When ordered Ni5Ga1.5Al1.5 (#6) is calculated with GGA-PBE, the formation energy is -0.5 eV per atom.
When MgZn2O3 (#156) (at 6 GPa) is calculated with GGA-PBE, the lattice constant a is 3.224 Å, the lattice constant c is 7.852 Å, the density is 4.770 g/cm³, the mean distance to the nearest neighbour is 1.966 Å, the shortest distance from O to its first shell of neighbours is 1.958 Å and the longest distance from O to its first shell of neighbours is 1.979 Å.
We ran PBE+D3(BJ) on Na2La2O3Se (#44) and found that its formation energy is -2.3 eV per atom.
We ran PW91 on In2Cu (#225) (at 20 GPa) and found that its volume is 18 Å³ per atom.
When thiospinel CuIr2S4 is calculated with DFT-LDA, the formation energy is -0.5 eV per atom.
We ran GGA-PBEsol on ordered Ba0.5Sr0.5O (#166) (-3.6% biaxial strain in the (11-20) plane, other dimensions held) (remark: doubtful) and found that its energy relative to the unstrained cell is 34.18 meV/atom.
When InGaSSe (R3m) (-1.5% uniaxial strain along [11-20]) is calculated with r2SCAN+D3(BJ), the hole mass (harmonic mean over directions) is 0.345 m_e, the energy relative to the unstrained cell is 1.560 meV/atom and the uniaxial stress, positive in tension is -1.288 GPa.
We ran GFN1-xTB (tight binding) on wurtzite gallium(III) arsenide (#186) and found that its volume is 24 Å³ per atom. Experiment gives GaAs (F-43m) a volume of 22.59 Å³/atom (diffraction).
When BaLaFe2O6 (Fm-3m) (spins ferromagnetic) is calculated with GGA-PBEsol, the net magnetic moment is 0.7 μB per atom.
We ran GGA-PBEsol on Pb2SnSe3 (#69) and found that its density is 7.694 g/cm³ and its mean distance to the nearest neighbour is 2.990 Å.
We ran PBE+D3(BJ) on ScTaSb2Cl2 (#10) (on the lattice of ScTaAs2Cl2) and found that its mean distance to the nearest neighbour is 2.583 Å and its mean distance from the Sb site to its 6 nearest neighbours is 2.892 Å.
When ordered SrZr0.5Hf0.5O3 (#38) (at 2 GPa) is calculated with GW (G0W0@PBE), the calculated band gap is 5.1 eV.
We ran r²SCAN on antimony (#221) (at 4.5 GPa) and found that its volume is 28 Å³ per atom. When Sb (Pm-3m) at ambient pressure is measured, the volume is 31.55 Å³/atom (diffraction).
We ran SevenNet-l3i5 (machine-learned potential) on Co2Ni3Si10 (#71) (-1.5% uniaxial strain along [100]) and found that its energy relative to the unstrained cell is 0.836 meV/atom and its uniaxial stress, positive in tension is -1.340 GPa.
When titania (#136) (on the lattice of SnO2) is calculated with rigid-ion Morse (force field), the shear modulus (Hill average) is 66.32 GPa, the Young's modulus (Hill average) is 165.2 GPa, the elastic constant C11 is 185.1 GPa, the elastic constant C12 is 24.34 GPa, the elastic constant C13 is 89.02 GPa and the elastic constant C33 is 244.7 GPa. In experiments on unstrained TiO2 (P42/mnm), the C11 is 269 GPa and the C33 is 484 GPa (single crystal, 300 K). In experiments on unstrained TiO2 (rutile, P42/mnm), the shear modulus is 108.1 GPa, the Young's modulus is 284.2 GPa (polycrystal, 298 K), the C12 is 176 GPa (single crystal, 293 K) and the C13 is 149 GPa (single crystal, 293 K).
We ran PBE+D3(BJ) on zirconium silicon telluride (#129) (-2% uniaxial strain along [110]) and found that its mean transverse strain is 0.657 %.